First-principles data

| crystal | symmetry | system | experimental value | theory | volume [Å³/atom] |
|---|---|---|---|---|---|
| Hf3ZrSe7Te | P3m1 | - | - | rev-vdW-DF2 | 25.5 |
| tetragonal Sr2IrPt3In4 | P-4m2, #115 | P = 3 GPa | - | r²SCAN | 22.3 |
| tetragonal Sc3Ga2N5 | I-4m2, #119 | biaxial ε_∥ = -2.4%, (001) plane | - | PBEsol | 12.8 |
| Ge2Pb7C3 | Cm | - | - | r²SCAN | 24.6 |
| tetragonal Pd2CuSn | P4/mmm, #123 | - | - | PBEsol | 15.1 |
| orthorhombic V2Pt3 | Immm, #71 | P = 6 GPa | - | PBEsol | 13.8 |
| 1T-SnSe2 | P-3m1, #164 | - | volume 25.73 Å³/atom (diffraction) | rVV10 | 27.0 |
| rhombohedral ZnLa2MnO6 | R-3, #148 | - | - | MACE-MPA-0 (machine-learned potential) | 12.3 |
| Ag5SbS4 | C2/m | - | Ag5SbS4 (Cmc21): volume 20.80 Å³/atom (diffraction) | r²SCAN | 20.1 |
| trigonal La2Y3LuO9 | P3m1, #156 | - | - | SevenNet-0 (machine-learned potential) | 14.6 |
| CaAuIn | Pnma | - | volume 23.72 Å³/atom (diffraction) | r²SCAN | 24.0 |
| cubic VPt3 | Pm-3m, #221 | - | volume 14.59 Å³/atom (diffraction) | HSE06 | 14.9 |